Nb2CN in #65, strained +2.25% in shear between [010] and [001] by PBE → computed band-gap energy 0.0 eV
LuNiBi in #216, at the lattice parameters of LuNiSb by LDA → net magnetic moment μ 0.0 μB/atom
ordered PbS0.5Se0.5 in #166, uniaxially strained by +4.5% along [0001], zero transverse strain by MACE-MPA-0 (machine-learned potential) → energy relative to the unstrained structure 11.64 meV atom⁻¹, applied uniaxial stress (σ > 0 for tension) 2.862 GPa
AuAgSn3 in #5 by PBEsol → mean atomic volume 23 A^3/atom
Sb2OS2, sheet, +2.4% uniaxial strain in its plane, at right angles to a shortest lattice vector by LAK → EA 3.2 eV
rutile TiO2 in #136, [110] axis strained uniaxially by +3% by GW (G₀W₀@PBE) → computed band-gap energy 3.3 eV; vs experimental value: unstrained TiO2 (rutile, P42/mnm): band gap = 3.0 eV (direct)
PbBiO2Cl in #63, -3% biaxial (100) strain at constant perpendicular cell length by PBE → energy relative to the unstrained structure 14.17 meV atom⁻¹, mean biaxial stress (tension positive) -3.942 GPa
SnGe3S4 in Pm by HSE03 → computed minimum direct energy gap 1.646 eV; vs experimental value: Ge0.75Sn0.25S (Pnma): smallest direct gap = 1.43 eV (nanostructure, diffuse reflectance)
W2MoS4Se2, 2D slab, isotropic in-plane strain of -3% by Stillinger-Weber (force field) → energy relative to the unstrained structure 25.62 meV atom⁻¹, mean in-plane stress (σ_xx + σ_yy)/2 (negative in compression) -4.992 N/m
TaNbMo2As4 in Pm, -1.2% biaxial strain in the (001) plane by PBE → computed band-gap energy 0.0 eV
Zr2N2O in #139 by SevenNet-l3i5 (machine-learned potential) → θ_D from elastic constants 356.0 K
Ce2ZrO6 in #71, under biaxial strain of +1.5% in the (100) plane by PBE (remark: doubtful) → hole effective mass (harmonic mean over directions) 2.284 mₑ
FeCl2 in #12 by rev-vdW-DF2 (remark: not the ground state) → length of lattice vector a 6.214 angstrom, lattice parameter b 3.444 angstrom, lattice parameter c 6.131 angstrom, theoretical density 3.410 g/cm3, mean NN distance 2.449 angstrom, interaxial angle β in the conventional cell 109.8 °; vs experimental value: FeCl2 (hexagonal, R-3m): density = 3.16 g/cm³ (298 K)
Mn2FeTe3 in #155, under biaxial strain of -2.25% in the (0001) plane by r²SCAN → density of states N(E) averaged over approximately E_F ± 0.4 eV 0.661 states/eV per atom, DOS spin polarization near E_F -17.32 %, largest local spin magnetic moment μ_spin 4.043 μ_B
NiH in Fm-3m by PBEsol → mean atomic volume 6 A^3/atom
ordered Hf0.25Zr0.25Ti0.5O2 in #6, [010] axis strained uniaxially by +1.5% by PBEsol (remark: doubtful) → hole effective mass (harmonic mean over directions) 5.774 mₑ
Pb2SnTiO6 in #25 by r²SCAN+rVV10 (remark: doubtful: it includes the strain energy of another functional's geometry) → ΔE_f -2.1 eV atom⁻¹
Cu2TlInSe4 in #82 by PBE → length of lattice vector a 5.910 angstrom, lattice parameter c 11.93 angstrom, theoretical density 6.075 g/cm3, mean NN distance 2.508 angstrom, minimum first-shell distance around Cu 2.442 angstrom, maximum distance from Cu to its first-shell neighbors 2.449 angstrom
ScInAl2N4 in I-4, +1.2% uniaxial strain along [001] by HSE06 → computed band-gap energy 3.7 eV
ordered HfS0.5Se1.5 in #164, P-3m1 configuration, 12% heteroatomic pairs by PBE+D3(BJ) → mean atomic volume 24 A^3/atom
PbCd2Se3 in #44 by PBE → conduction-band effective mass 0.37 mₑ
Cs4H4Se3SO16 in P1 by HSE06@PBE → computed minimum direct energy gap 5.758 eV
GaTe, sheet by rSCAN → EA 3.8 eV
Hf2TiSnS8, 2D slab, uniaxially strained in-plane by +0.5%, normal to a shortest lattice vector by PBEsol → ionization energy 6.3 eV
ordered Mg0.5Cd0.25Zn0.25Se in #166 by PBE (remark: doubtful) → hole effective mass (harmonic mean over directions) 0.616 mₑ
TlLi3H8N4 in #82 by PBEsol → theoretical density 2.915 g/cm3, mean NN distance 1.337 angstrom, length of lattice vector a 5.018 angstrom, lattice parameter c 13.09 angstrom, average distance from the Tl site to its 14 nearest neighbors 2.931 angstrom
ordered In0.4Al0.6As0.2Sb0.8 in #44 by PBE+D3 → mean atomic volume 31 A^3/atom
Al3AsSb2 in #156, under biaxial strain of +1.5% in the (11-20) plane by PET-MAD-S 1.6+D3(BJ) (machine-learned potential) → mean atomic volume 27 A^3/atom
SbVSe2Te2 in #10, under biaxial strain of +1% in the (100) plane by PBEsol → length of lattice vector a 5.943 angstrom, lattice parameter b 3.680 angstrom, lattice parameter c 7.082 angstrom, theoretical density 6.281 g/cm3, mean NN distance 2.599 angstrom, minimum first-shell distance around Se 2.461 angstrom
ordered GaP0.5As0.5 in #156 by PET-MAD-S 1.6 (machine-learned potential) → incompressibility 71 GPa
ScAl3C3 in #194 by r²SCAN → ΔE_f -0.6 eV atom⁻¹
hexagonal close-packed Al, relaxed from hcp by PBEsol → incompressibility 79 GPa; vs experimental value: Al (Fm-3m): bulk modulus = 75 GPa (adiabatic)